Calculated properties

[PET-OMat-S (machine-learned potential)] Fe2Co2Pd3Ni in P2/m, +1.6% biaxial strain in the (001) plane: volume per atom = 13 Å^3/atom
[PBEsol] ordered BaHf0.25Zr0.25Ti0.5O3 in I4/mmm, No. 139, biaxially strained by +1% in the (001) plane: volume per atom = 14 Å^3/atom
[PBE] LaYSc2O6 in P-3m1, +3% biaxial strain in the (10-10) plane: volume per atom = 15 Å^3/atom
[PBE] cubic double perovskite Sr2ZnMoO6, biaxially strained by -2% in the (110) plane: volume per atom = 13 Å^3/atom [measured: unstrained Sr2ZnMoO6 (I4/m): volume 12.46 Å³/atom (diffraction)]
[MS2] GeSi5 in P3m1, No. 156, biaxially strained by +2.25% in the (0001) plane: volume per atom = 21 Å^3/atom
[PET-OMAD-S (machine-learned potential)] A-type lanthanum sesquioxide, biaxially strained by -3% in the (0001) plane (remark: doubtful: it relaxed to a cell whose proportions differ from the given one's by over 8%): volume per atom = 16 Å^3/atom [measured: unstrained La2O3 (Ia-3): volume 18.62 Å³/atom (diffraction)]
[rigid-ion Morse (force field)] CoNiTi2O6 in R3, No. 146 (remark: not the ground state): volume per atom = 10 Å^3/atom
[r²SCAN] AlBNP in P3m1, -1% biaxial strain in the (0001) plane: volume per atom = 11 Å^3/atom
[r²SCAN] ordered Hf0.4Ti0.6N in Immm, No. 71: volume per atom = 10 Å^3/atom
[PET-MAD-S 1.6 (machine-learned potential)] ordered In1.5Ga0.5O3 in R3, No. 146, uniaxial [0001] strain of +1.2%: volume per atom = 12 Å^3/atom
[PBE] Ru2Rh3CoAl6 in Pmmm, No. 47, uniaxial [001] strain of -1%: volume per atom = 13 Å^3/atom
[bond-order (force field)] ordered Cd0.5Zn0.5Te in Cm, No. 8, biaxially strained by -3% in the (001) plane: volume per atom = 30 Å^3/atom